{"formula": "Ni₂V₄O₉", "sg": "P3̄c1", "xc": "r2SCAN+rVV10", "largest atomic magnetic moment [μB]": 1.51, "μ0M [T]": 0.16, "energy advantage of parallel spin alignment over the best alternative arrangement [meV per magnetic atom]": -84}
{"formula": "La4Co3FeO12", "sg": "P-1", "xc": "r2SCAN", "largest atomic magnetic moment [μB]": 3.73, "μ0M [T]": 0.00, "energy advantage of parallel spin alignment over the best alternative arrangement [meV per magnetic atom]": -9}
{"formula": "rhombohedral BiFeO3", "sg": "R3c", "xc": "r2SCANh", "largest atomic magnetic moment [μB]": 3.88, "μ0M [T]": 0.00, "energy advantage of parallel spin alignment over the best alternative arrangement [meV per magnetic atom]": -219, "measured": "ordered moment 3.7 μB (perovskite, for Fe, neutron diffraction); BiFeO3 (R3c): saturation magnetisation 0.03213 T (298 K, weak ferromagnetism of thin film, fields up to 10 kOe, VSM)"}
{"formula": "pyrochlore Y₂Mn₂O₇", "xc": "r2SCAN+U", "largest atomic magnetic moment [μB]": 2.71, "μ0M [T]": 0.57, "energy advantage of parallel spin alignment over the best alternative arrangement [meV per magnetic atom]": 5, "measured": "saturation moment per atom 0.4818 μB (powder, 5 K, magnetization versus field)"}
{"formula": "MnSiO3", "sg": "P21/c", "xc": "r2SCAN+U", "largest atomic magnetic moment [μB]": 4.23, "μ0M [T]": 0.00, "energy advantage of parallel spin alignment over the best alternative arrangement [meV per magnetic atom]": -14.7}
{"formula": "Cu₂MnTe₃", "sg": "P2₁/m", "xc": "r2SCAN", "largest atomic magnetic moment [μB]": 3.90, "μ0M [T]": 0.28, "absolute spin polarisation at the Fermi level [%]": 54, "energy advantage of parallel spin alignment over the best alternative arrangement [meV per magnetic atom]": 17}
{"formula": "Co₇Ni₂", "sg": "P3̄1m", "xc": "r2SCAN", "largest atomic magnetic moment [μB]": 2.04, "μ0M [T]": 1.72, "absolute spin polarisation at the Fermi level [%]": 71, "energy advantage of parallel spin alignment over the best alternative arrangement [meV per magnetic atom]": 102}
{"formula": "Fe₃NiP₂", "sg": "Amm2", "xc": "r2SCAN", "remark": "the magnetic order is undecided", "largest atomic magnetic moment [μB]": 2.45, "μ0M [T]": 0.91, "absolute spin polarisation at the Fermi level [%]": 14, "energy advantage of parallel spin alignment over the best alternative arrangement [meV per magnetic atom]": 1}
{"formula": "Ba3Fe2O6", "sg": "P21/c", "xc": "r2SCAN", "largest atomic magnetic moment [μB]": 3.46, "μ0M [T]": 0.00, "energy advantage of parallel spin alignment over the best alternative arrangement [meV per magnetic atom]": -192}
{"formula": "PuIn4", "sg": "Imma", "xc": "r2SCAN", "largest atomic magnetic moment [μB]": 5.34, "μ0M [T]": 0.00, "absolute spin polarisation at the Fermi level [%]": 0.00, "energy advantage of parallel spin alignment over the best alternative arrangement [meV per magnetic atom]": -51}
{"formula": "Y₃Al", "sg": "Pm3̄m", "xc": "r2SCAN", "largest atomic magnetic moment [μB]": 0.33, "μ0M [T]": 0.15, "absolute spin polarisation at the Fermi level [%]": 35, "energy advantage of parallel spin alignment over the best alternative arrangement [meV per magnetic atom]": 5}
{"formula": "Ni₇MnO₁₆", "sg": "P3̄m1", "xc": "r2SCAN+U+rVV10", "largest atomic magnetic moment [μB]": 2.61, "μ0M [T]": 0.00, "energy advantage of parallel spin alignment over the best alternative arrangement [meV per magnetic atom]": -11}
{"formula": "Y6Co2In", "sg": "Immm", "xc": "r2SCAN", "largest atomic magnetic moment [μB]": 1.23, "μ0M [T]": 0.02, "absolute spin polarisation at the Fermi level [%]": 0.00, "energy advantage of parallel spin alignment over the best alternative arrangement [meV per magnetic atom]": 5}
{"formula": "PtSc₇Mo₁₂O₄₈", "sg": "P1", "xc": "r2SCAN", "remark": "the magnetic order is undecided", "largest atomic magnetic moment [μB]": 0.49, "μ0M [T]": 0.01, "energy advantage of parallel spin alignment over the best alternative arrangement [meV per magnetic atom]": 0.0}
{"formula": "Hf₂CoPd", "sg": "C2/m", "xc": "r2SCAN", "largest atomic magnetic moment [μB]": 0.76, "μ0M [T]": 0.00, "absolute spin polarisation at the Fermi level [%]": 0.00, "energy advantage of parallel spin alignment over the best alternative arrangement [meV per magnetic atom]": -12}
{"formula": "Sr12Co5SnSi12O42", "sg": "P1", "xc": "r2SCAN+U", "remark": "the magnetic order is undecided", "largest atomic magnetic moment [μB]": 2.52, "μ0M [T]": 0.03, "energy advantage of parallel spin alignment over the best alternative arrangement [meV per magnetic atom]": -2}
{"formula": "ordered Zr₀.₅Ti₀.₅As", "sg": "P4/mmm", "xc": "r2SCAN", "largest atomic magnetic moment [μB]": 0.85, "μ0M [T]": 0.00, "absolute spin polarisation at the Fermi level [%]": 0.00, "energy advantage of parallel spin alignment over the best alternative arrangement [meV per magnetic atom]": -60}
{"formula": "FeRh₄Si₂", "sg": "R3̄m", "xc": "r2SCAN", "remark": "the magnetic order is undecided", "largest atomic magnetic moment [μB]": 3.29, "μ0M [T]": 0.52, "absolute spin polarisation at the Fermi level [%]": 2, "energy advantage of parallel spin alignment over the best alternative arrangement [meV per magnetic atom]": 2}
{"formula": "NiIrO₄", "sg": "P2/c", "xc": "r2SCAN", "remark": "the magnetic order is undecided", "largest atomic magnetic moment [μB]": 1.15, "μ0M [T]": 0.00, "absolute spin polarisation at the Fermi level [%]": 0.00}
{"formula": "Cs₂CrH₅", "sg": "P4/mmm", "xc": "r2SCAN+rVV10", "largest atomic magnetic moment [μB]": 2.22, "μ0M [T]": 0.00, "energy advantage of parallel spin alignment over the best alternative arrangement [meV per magnetic atom]": -46}
{"formula": "Li2Mn2O3", "sg": "R-3m", "xc": "r2SCAN+U", "largest atomic magnetic moment [μB]": 4.26, "μ0M [T]": 0.00, "energy advantage of parallel spin alignment over the best alternative arrangement [meV per magnetic atom]": -43}
{"formula": "Ho₄In₃", "sg": "I4/mmm", "xc": "r2SCAN+rVV10", "remark": "4f moments left out", "largest atomic magnetic moment [μB]": 0.29, "μ0M [T]": 0.09, "absolute spin polarisation at the Fermi level [%]": 15, "energy advantage of parallel spin alignment over the best alternative arrangement [meV per magnetic atom]": 5}
{"formula": "Y₂N", "sg": "P3̄m1", "xc": "r2SCAN", "largest atomic magnetic moment [μB]": 0.13, "μ0M [T]": 0.00, "absolute spin polarisation at the Fermi level [%]": 0.00}
{"formula": "MgNiSnO₄", "sg": "P4₁22", "xc": "r2SCAN", "largest atomic magnetic moment [μB]": 1.65, "μ0M [T]": 0.00, "energy advantage of parallel spin alignment over the best alternative arrangement [meV per magnetic atom]": -4}
{"formula": "La2Mn2Si2C", "sg": "C2/m", "xc": "r2SCAN", "largest atomic magnetic moment [μB]": 2.44, "μ0M [T]": 0.00, "absolute spin polarisation at the Fermi level [%]": 0.00, "energy advantage of parallel spin alignment over the best alternative arrangement [meV per magnetic atom]": -143}
{"formula": "Y₁₁WF₃₆", "sg": "P1", "xc": "r2SCAN", "remark": "the magnetic order is undecided", "largest atomic magnetic moment [μB]": 1.50, "μ0M [T]": 0.06, "energy advantage of parallel spin alignment over the best alternative arrangement [meV per magnetic atom]": -1}
{"formula": "TbFe₄Al₈", "sg": "I4/mmm", "xc": "r2SCAN", "remark": "4f moments left out", "largest atomic magnetic moment [μB]": 2.01, "μ0M [T]": 0.43, "absolute spin polarisation at the Fermi level [%]": 45, "energy advantage of parallel spin alignment over the best alternative arrangement [meV per magnetic atom]": 8}
{"formula": "Cu₄MnTe₄", "sg": "P3̄m1", "xc": "r2SCAN+rVV10", "largest atomic magnetic moment [μB]": 4.34, "μ0M [T]": 0.00, "absolute spin polarisation at the Fermi level [%]": 0.00, "energy advantage of parallel spin alignment over the best alternative arrangement [meV per magnetic atom]": -4}
{"formula": "RuGa₁₅Si₈Te₈", "sg": "C2", "xc": "r2SCAN+rVV10", "remark": "the magnetic order is undecided", "largest atomic magnetic moment [μB]": 0.48, "μ0M [T]": 0.01, "absolute spin polarisation at the Fermi level [%]": 90, "energy advantage of parallel spin alignment over the best alternative arrangement [meV per magnetic atom]": 3}
{"formula": "Li₃Mn₃Ti₂O₁₀", "sg": "C2/m", "xc": "r2SCAN+U", "largest atomic magnetic moment [μB]": 3.34, "μ0M [T]": 0.00, "energy advantage of parallel spin alignment over the best alternative arrangement [meV per magnetic atom]": -26}
{"formula": "La₄SiO₂", "sg": "R3̄m", "xc": "r2SCAN", "remark": "the magnetic order is undecided", "largest atomic magnetic moment [μB]": 0.10, "μ0M [T]": 0.07, "absolute spin polarisation at the Fermi level [%]": 3}
{"formula": "Co₂Ge", "sg": "Pnma", "xc": "r2SCAN", "remark": "the magnetic order is undecided", "largest atomic magnetic moment [μB]": 1.21, "μ0M [T]": 0.58, "absolute spin polarisation at the Fermi level [%]": 44, "energy advantage of parallel spin alignment over the best alternative arrangement [meV per magnetic atom]": 3}